Calculated properties

FePdAl2 in P4/mmm
functional: mBEEF
calculated VBM–CBM gap: 0.00 eV

Rh2CoTi3 in P4/mmm, #123
functional: LDA (VWN)
calculated VBM–CBM gap: 0.00 eV

AlNaSe2 in I-42d, #122
functional: DFT-HSE06
calculated VBM–CBM gap: 3.68 eV

WV4Ta in F-43m, #216
functional: DFT-HSE06
calculated VBM–CBM gap: 0.00 eV

Zn4AgAu2 in R-3m, #166
functional: DFT-HSE06
calculated VBM–CBM gap: 0.00 eV

rock salt cadmium sulfide in Fm-3m, #225
functional: PBE0
calculated VBM–CBM gap: 1.50 eV
measured: CdS (P63mc): band gap 2.42 eV

Cu2O in Pn-3m, +3% shear strain between [110] and [001]
functional: DFT-r2SCAN
calculated VBM–CBM gap: 0.77 eV
measured: unstrained Cu2O (Pn-3m): band gap 2.17 eV

Al5As4Sb in I-4, #82, under uniaxial strain of +1.6% in the [001] direction, other dimensions fixed
functional: DD-RSH-CAM
calculated VBM–CBM gap: 1.96 eV